compound, symmetry, system, measured, method, remark, result
Ni6CoPd, P4/mmm, -, -, PET-OMat-S (machine-learned potential), -, E_form 0.01 eV/atom
ordered CdS0.6Se0.4, R3m, -, -, MACE-MPA-0 (machine-learned potential), -, atomic volume 27.8 Å³ per atom
PbCsClI2, Pmmm, -, -, PET-OMAD-S (machine-learned potential), without LO-TO splitting, highest phonon wavenumber at q = 0 (without LO–TO splitting) 119 1/cm
monoclinic Nb6C5, C2/m, -2.4% biaxial strain in the (001) plane, -, AM05, -, N(E) within ~0.4 eV of E_F 0.327 states/eV per atom
ordered Ge0.125Si0.875, Amm2, (100)-plane biaxial strain: +0.5%, -, LDA, -, atomic volume 20.0 Å³ per atom
ordered In0.5Al0.5P, P-4m2, uniaxial [001] strain of -1%, -, MACE-MPA-0 (machine-learned potential), -, strain energy 0.517 meV/atom; uniaxial normal stress (compression negative) -0.703 GPa
Ni2PbO3, Cmmm, -, -, r²SCAN, -, N(E) within ~0.2 eV of E_F 0.387 states/eV per atom; spin polarisation in the vicinity of the Fermi level -32.91 %; largest single-site spin moment (m_max) 0.582 μB
Pd3TaTi2Si3, Amm2, "[010], [100] shear strain component = +1.5%", -, GGA-PBEsol, -, N(E) within ~0.2 eV of E_F 0.479 states/eV per atom; strain energy 1.297 meV/atom; τ 1.887 GPa
Ni3Co4Mn, P-4m2, "uniaxially strained by +2% along [001], zero transverse strain", -, GGA-PBE, -, net magnetization 1.49 μ_B/atom
Zr4CN3, Cmmm, uniaxial [001] strain of +2%, -, LDA, -, atomic volume 11.9 Å³ per atom
Ta2Zn4O9, P-3c1, (10-10)-plane biaxial strain: +2%, -, LDA, -, theoretical minimum direct band gap 3.062 eV
AlGa2N3, P3m1, -, -, r²SCAN, -, Hill shear modulus 118.4 GPa; Young's modulus E in the Hill approximation 297.1 GPa; single-crystal elastic constant C11 397.8 GPa; single-crystal elastic constant C12 120.8 GPa; single-crystal elastic constant C13 86.27 GPa
CdSiN2, R3m, (0001)-plane biaxial strain: +1%, -, GGA-PBEsol, without LO-TO splitting, highest phonon wavenumber at q = 0 (without LO–TO splitting) 1053 1/cm
CoMnZr2Se2, R3m, -, -, MACE-MPA-0 (machine-learned potential), -, bulk modulus B 162 GPa
Ni5PtMn4, P4/mmm, -, -, GGA-PBE, -, N(E) within ~0.2 eV of E_F 0.845 states/eV per atom; spin polarisation in the vicinity of the Fermi level -6.07 %; largest single-site spin moment (m_max) 3.531 μB
Ag2ZnSnS4, I-4, -, -, r²SCAN, -, atomic volume 23.0 Å³ per atom
ordered GeS0.5Se0.25Te0.25, Cm, uniaxial [001] strain of +3%, -, GW (G0W0@PBE), -, theoretical minimum direct band gap 0.434 eV
VTlC2, R3m, -, -, revPBE, -, theoretical band-gap energy 0.25 eV
Ni2FeMn, Pmmm, (100)-plane biaxial strain: -2%, -, GGA-PBE, -, atomic volume 11.6 Å³ per atom
HfVTi2O8, Cmmm, +1.6% uniaxial strain along [100], -, GGA-PBEsol, doubtful, N(E) within ~0.4 eV of E_F 0.277 states/eV per atom; spin polarisation in the vicinity of the Fermi level 89.49 %
CaBPF10, P-62m, -, -, GGA-PBE, -, ρ_calc 2.768 g cm⁻³; average nearest-neighbor distance 1.606 Å; lattice parameter along the a axis 9.893 Å; unit-cell edge length c 5.772 Å; average distance from the Ca site to its 9 nearest neighbors 2.468 Å
CdMg2, Fm-3m, -, -, PET-OMAD-S (machine-learned potential), -, frequency of the lowest Γ-point optical mode (negative values denote imaginary frequencies) 174.0 1/cm
MoO3, Cmcm, (010)-plane biaxial strain: -0.8%, -, rev-vdW-DF2, -, strain energy 2.115 meV/atom; average in-plane stress (tensile positive) -3.197 GPa
Bi2YO4Cl, P4/mmm, (110)-plane biaxial strain: +0.75%, unstrained Bi2YO4Cl (P4/mmm): volume 16.46 Å³/atom (diffraction), PET-OMat-S+D3(BJ) (machine-learned potential), -, atomic volume 16.8 Å³ per atom
AlScYN3, C2/m, uniaxial [001] strain of +1.2%, -, GGA-PBE, -, hole conductivity effective mass (directional harmonic mean) 0.431 mₑ; strain energy 0.543 meV/atom; uniaxial normal stress (compression negative) 1.260 GPa
WMo, Ama2, +1.2% uniaxial strain along [010], -, GGA-PBE, -, theoretical band-gap energy 0.00 eV
NiWO4, P2/c, -, volume 10.65 Å³/atom (diffraction), r²SCAN, not the ground state, atomic volume 10.6 Å³ per atom
α-Bi2O3, P2_1/c, (010)-plane biaxial strain: -3%, unstrained Bi2O3 (P21/c): volume 16.47 Å³/atom (diffraction), GGA-PBEsol, -, atomic volume 15.8 Å³ per atom
NbW3S4Se4, Pm, +1.5% uniaxial strain along [010], -, r²SCAN+D3(BJ), -, N(E) within ~0.4 eV of E_F 0.228 states/eV per atom; strain energy 2.549 meV/atom; uniaxial normal stress (compression negative) 2.794 GPa
GeSe2, -, freestanding sheet, -, r²SCAN, -, EA 5.71 eV
C, R-3m, "initially R-3m, polymorph 2", "C (Fd-3m): volume 5.67 Å³/atom (293 K, diffraction)", LDA, -, atomic volume 8.6 Å³ per atom
YHfZr2, P3m1, -, -, GGA-PBE, -, lattice parameter along the a axis 3.306 Å; unit-cell edge length c 31.63 Å; ρ_calc 7.488 g cm⁻³; average nearest-neighbor distance 3.187 Å